formula & space group & case & lab value & functional & remark & volume [A^3/atom] \\
\hline
scandium yttrium aluminum nitride (Sc$_4$YAlN$_6$) & C2, monoclinic & - & - & r²SCAN & - & 11.5 \\
lanthanum scandium aluminum oxide (La$_2$ScAlO$_6$) & P4/mmm, tetragonal & - & - & PBE & - & 12.4 \\
gallium aluminum antimonide (Ga$_6$AlSb$_7$) & Imm2, orthorhombic & pressurized to 1.5 GPa & - & r²SCAN & - & 28.2 \\
zirconium tantalum titanium silicide (ZrTa$_2$TiSi$_4$) & Pmmm, orthorhombic & pressurized to 3 GPa & - & PET-OMat-S (machine-learned potential) & - & 15.8 \\
Zr3Al3C5 & P63/mmc & -1% uniaxial strain along [1-100] & - & PBE & - & 12.2 \\
ZnSnPbBr6 & P312 & at 8 GPa & - & PBEsol & - & 25.8 \\
Te & P3221 & at 4 GPa & Te (P3121) at ambient pressure: volume 34.00 Å³/atom (diffraction) & r²SCAN & - & 31.1 \\
copper chromium vanadium sulfide (CuCr$_4$VS$_8$) & F$\bar{4}$3m, cubic & (001) in-plane biaxial strain of -1.5% & - & PBE & not the ground state & 17.4 \\
nickel antimonide (Ni$_3$Sb) & P6$_3$/mmc, hexagonal & - & Ni3Sb (Pmmn): volume 13.02 Å³/atom (diffraction) & MACE-MPA-0 (machine-learned potential) & - & 12.9 \\
NaCl-type sodium bromide & - & (001) in-plane biaxial strain of -1.2% & unstrained NaBr (Fm-3m): volume 26.65 Å³/atom (305 K, diffraction) & PBE+D3(BJ) & - & 25.2 \\
W4N3 & I4/mmm & at 8 GPa & - & PBE & - & 11.0 \\
rhombohedral bismuth selenide & - & - & volume 28.38 Å³/atom (diffraction) & PBE+D3 & - & 29.1 \\
Ca3SbN & Pm-3m & -1% uniaxial strain along [110] & unstrained Ca3SbN (Pm-3m): volume 22.87 Å³/atom (diffraction) & PBEsol & - & 22.0 \\
barium calcium titanium oxide (BaCaTi$_2$O$_6$) & P4/mmm, tetragonal & P4/mmm site ordering, fraction of unlike pairs = 33% & - & rigid-ion Morse (force field) & - & 12.1 \\
Ca3InNiO6 & R-3c & - & - & PBE+U & - & 12.4 \\
Cd$_2$Zn$_2$S$_3$Te & P3m1, trigonal & - & - & PBEsol & - & 23.8 \\
Fe-Co-Ni compound Fe$_2$Co$_3$Ni$_3$ & Pmmm, orthorhombic & under uniaxial strain of +2.4% in the [100] direction & - & PET-OMat-S (machine-learned potential) & - & 11.1 \\
VHfS4 & C2/m & - & - & rVV10 & - & 20.4 \\
niobium nickel carbide (NbNiC) & Pmma, orthorhombic & - & - & PBE & - & 10.9 \\
rocksalt calcium telluride & - & - & volume 31.93 Å³/atom (diffraction) & PET-OMat-S (machine-learned potential) & - & 32.8 \\
Si7C & C2/m & +2.25% biaxial strain in the (001) plane & - & Tersoff (force field) & - & 17.6 \\
MoCo$_3$GeSi$_3$ & R3, rhombohedral & pressurized to 2 GPa & - & PBE & - & 12.3 \\
Zn$_6$S$_2$Se$_3$Te & P3m1, trigonal & - & - & Stillinger-Weber (force field) & - & 23.0 \\
Co-Ag-Cu compound Co$_5$AgCu$_2$ & Pm, monoclinic & - & - & MACE-MPA-0 (machine-learned potential) & - & 12.1 \\
Rb3NaLi4S4 & P-43m & - & - & PBE & - & 27.3 \\
scandium indium nitride (ScIn$_2$N$_3$) & Cmc2$_1$, orthorhombic & under uniaxial strain of -0.5% in the [001] direction & - & MACE-MPA-0 (machine-learned potential) & - & 15.6 \\
Pd-Cd compound PdCd$_3$ & Pm$\bar{3}$m, cubic & under uniaxial strain of +1.5% in the [001] direction & - & PW91 & - & 19.4 \\
Pd$_2$Ni$_2$SiGe$_3$ & Pm, monoclinic & (001) in-plane biaxial strain of +2% & - & PW91 & - & 15.2 \\
Ti-Ni-Cu compound Ti$_2$NiCu & P2$_1$/m, monoclinic & under uniaxial strain of +0.75% in the [001] direction & - & LDA & - & 13.0 \\
half-Heusler ScNiSb & F-43m & - & - & LDA & - & 17.8 \\
Ga3Al2As4Sb & R3m & +2.4% biaxial strain in the (0001) plane & - & SevenNet-l3i5 (machine-learned potential) & - & 25.6 \\
Lu-Pd-Cd compound Lu$_2$Pd$_2$Cd & P4/mbm, tetragonal & - & - & r²SCAN & - & 20.9 \\